DFT results

HLE16 run on monoclinic C2O2Rb in C2/m finished: calculated Eg^dir = 3.169 eV
HSE06 run on trigonal Se2TeZn3 in P3m1 finished: calculated Eg^dir = 1.535 eV
HSE06 run on rhombohedral AlCs2F6Rb in R-3, on the lattice of Cs2RbRhF6 finished: calculated Eg^dir = 8.531 eV
HSE06 run on orthorhombic Al4GaN5 in Immm, +3% uniaxial strain along [010] finished: calculated Eg^dir = 5.059 eV
r²SCAN run on tetragonal BaBrKSe in P4/mmm finished: calculated Eg^dir = 2.740 eV
M05 run on ceria (CeO2) in Fm-3m, +1.5% uniaxial strain along [001] finished: calculated Eg^dir = 4.493 eV [measured: unstrained CeO2 (cubic fluorite, Fm-3m): smallest direct gap 3.27 eV (powder, UV-vis absorption)]
GGA-PBEsol run on orthorhombic Rb2Se in Fdd2, on the lattice of Cs2Se finished: calculated Eg^dir = 1.564 eV
r2SCAN+D3(BJ) run on trigonal Hf2PtS5Se in P3m1, +1% uniaxial strain along [1-100] finished: calculated Eg^dir = 1.585 eV
HISS run on monoclinic Al3As2InPSb in Pm, on the lattice of InGa3As2SbP finished: calculated Eg^dir = 1.621 eV
HSE06 run on rhombohedral H6IrLa in R-3m, +2.4% biaxial strain in the (11-20) plane finished: calculated Eg^dir = 3.979 eV
B1WC run on rhombohedral As2SSe2 in R-3m, +3% biaxial strain in the (0001) plane, other dimensions held finished: calculated Eg^dir = 0.965 eV
optB88-vdW run on rhombohedral alite (Ca3O5Si) finished: calculated Eg^dir = 3.407 eV
LDA run on monoclinic As2H3Li3 in Pm finished: calculated Eg^dir = 1.615 eV
r²SCAN run on monoclinic Au2CuFrSe2 in C2/m finished: calculated Eg^dir = 1.761 eV
LAK run on CdTe, -1% biaxial strain in the (110) plane finished: calculated Eg^dir = 1.331 eV [measured: unstrained CdTe (β, F-43m): band gap 1.44 eV (300 K)]
BEEF-vdW run on orthorhombic GeS in Pnma, +4.5% shear strain between [010] and [100] finished: calculated Eg^dir = 1.436 eV [measured: unstrained GeS (Pnma): smallest direct gap 1.6 eV (single crystal, room-temperature absorption)]